Simulation summary

Formula; Space group; System; Functional; Result; observed
trigonal SrHOBr; P3m1, #156; -; r2SCAN+D4; V/N 19.2 Å³ per atom; -
tetragonal Rb₂SeBr₄; I4/mmm, #139; +2% (110) biaxial strain; SG4; "E_strain 1.302 meV atom⁻¹; avg. in-plane stress (+ = tension) 0.290 GPa"; -
tetragonal AlNaSe₂; I4/mcm, #140; -; SevenNet-l3i5 (machine-learned potential); V/N 23.5 Å³ per atom; AlNaSe2 (C2/c): volume 24.88 Å³/atom (diffraction)
monoclinic TiTaC; Cm, #8; -; HSE06; calculated bandgap 0.00 eV; -
Nb3TaMo4; P4/mmm; -; PBEsol; "elastic tensor component C33 413.9 GPa; elastic tensor component C44 66.38 GPa; ν (Hill average) 0.334; vL (polycrystal) 5.738 km/s; transverse acoustic velocity vT in polycrystalline form 2.863 km/s; Debye temperature from elastic constants 377.2 K"; -
tetragonal SiSe₂; I4̄2d, #122; -; HSE06; V/N 26.5 Å³ per atom; SiSe2 (Ibam): volume 28.25 Å³/atom (diffraction)
orthorhombic AsF₃; Pna2₁, #33; at 4.5 GPa; PET-MAD-S 1.6+D3(BJ) (machine-learned potential); V/N 12.8 Å³ per atom; -
Cd4Te3S; P-43m; -; PET-OMAD-S (machine-learned potential); "directionally averaged lattice thermal conductivity κL at 300 K 3.266 W m⁻¹ K⁻¹; isotopically pure lattice thermal conductivity κ_pure at 300 K, averaged over x, y and z 3.299 W m⁻¹ K⁻¹"; -